As measured, unstrained TeZn (cubic ZnS type, F-43m) has a bulk modulus of 51 GPa (mean cation polyhedral modulus, equals crystal's by symmetry). According to DFT (PBEsol), TeZn (-0.5% biaxial strain in the (001) plane) has a compression modulus of 53 GPa.

Experimentally, PbTe (Fm-3m) has a bulk modulus of 41.1 GPa (303 K). According to DFT (PBEsol), rock-salt PbTe (space group Fm-3m) has a compression modulus of 45 GPa.

In the lab, FeS2 (Pa-3) shows a bulk modulus of 148 GPa (pyrite, 298 K, Drickamer press XRD compression). At the DFT (PBEsol) level, iron pyrite (FeS₂) shows a compression modulus of 183 GPa.

At the DFT (PBEsol) level, HfNbSi2 (space group P4/mmm) shows a compression modulus of 141 GPa.

At the MACE-MPA-0 (machine-learned potential) level, NbRuTaW (space group F-43m) shows a compression modulus of 327 GPa.

Measurements on CHf (Fm-3m) find a bulk modulus of 243 GPa (rock salt, single crystal, from measured single-crystal elastic constants). At the PET-OMAD-S (machine-learned potential) level, rock-salt CHf shows a compression modulus of 227 GPa.

According to DFT (PBEsol), AgAsBa (space group P6₃/mmc) has a compression modulus of 52 GPa.

According to DFT (PBE), ordered Na₀.₇₅Li₀.₂₅H (space group Pm-3m) has a compression modulus of 25 GPa.

At the DFT (PBEsol) level, ordered Ge₀.₇₅Si₀.₂₅ (space group P-4m2) (+1.5% biaxial strain in the (001) plane) shows a compression modulus of 68 GPa.

According to PET-OMAD-S (machine-learned potential), silver subfluoride (Ag₂F) has a compression modulus of 102 GPa.

At the PET-OMat-S (machine-learned potential) level, NiCuRu (space group P3m1) shows a compression modulus of 198 GPa.

At the DFT (PBEsol) level, HfN₃Zr₂ (space group P-3m1) shows a compression modulus of 273 GPa.

At the PET-OMat-S (machine-learned potential) level, LiHgAs (space group F-43m) shows a compression modulus of 46 GPa.

When Re (P63/mmc) is measured, the bulk modulus is 372 GPa (hcp, earlier compression experiment). At the DFT (PBEsol) level, hcp Re (space group P63/mmc) shows a compression modulus of 401 GPa.

According to DFT (PBE), ordered Zn₀.₅Hg₀.₅Te (space group P-4m2) has a compression modulus of 38 GPa.

According to DFT (PBEsol), PtCoNiAl3 (space group P4mm) has a compression modulus of 190 GPa.

Experiment gives unstrained BP (F-43m) a bulk modulus of 172 GPa. According to DFT (PBEsol), zinc-blende BP (space group F-43m) (-0.75% biaxial strain in the (110) plane) has a compression modulus of 178 GPa.

Measurements on CoLiO2 (R-3m) find a bulk modulus of 149 GPa (powder, high-pressure X-ray diffraction). At the PET-OMAD-S (machine-learned potential) level, O3-CoLiO₂ shows a compression modulus of 155 GPa.

According to DFT (PBEsol), ordered Hf₀.₅Ti₀.₅N (space group R3m) has a compression modulus of 206 GPa.

According to PET-MAD-S 1.6 (machine-learned potential), Si₅Sn (space group R32) has a compression modulus of 66 GPa.

As measured, HgSe (zincblende, F-43m) has a bulk modulus of 50 GPa. According to DFT (PBEsol), wurtzite HgSe has a compression modulus of 51 GPa.

At the PET-OMAD-S (machine-learned potential) level, CsCl-type LuMg shows a compression modulus of 47 GPa.

According to PET-MAD-S 1.6 (machine-learned potential), AsMoSi (space group P4/nmm) has a compression modulus of 161 GPa.

According to DFT (r2SCAN), ZrTaAl2 (space group P4/mmm) has a compression modulus of 136 GPa.

At the DFT (PBEsol) level, ZnSiN2 (space group R-3m) shows a compression modulus of 253 GPa.

At the PET-OMAD-S (machine-learned potential) level, Al₃Cu (space group P4/mmm) shows a compression modulus of 91 GPa.

At the PET-MAD-S 1.6 (machine-learned potential) level, Ba2MgWSe6 (space group Fm-3m) shows a compression modulus of 58 GPa.

At the DFT (PBEsol) level, Cu₂LaO₄Y (space group P2/m) (remark: doubtful: it relaxed to a cell whose proportions differ from the given one's by over 8%) shows a compression modulus of 119 GPa.

In the lab, O2Si (amorphous, fused silica) shows a bulk modulus of 37 GPa (298 K, adiabatic). According to DFT (PBEsol), O₂Si (space group Cc) has a compression modulus of 18 GPa.

At the DFT (PBEsol) level, RbK3F4 (space group Pm-3m) shows a compression modulus of 33 GPa.

At the DFT (r2SCAN) level, vacancy-ordered double perovskite Cs2PtCl6 (space group Fm-3m) shows a compression modulus of 13 GPa.

Measurements on LiI (Fm-3m) find a bulk modulus of 17.1 GPa (rocksalt, 293 K). According to DFT (PBE), LiI (space group Fm-3m) has a compression modulus of 20 GPa.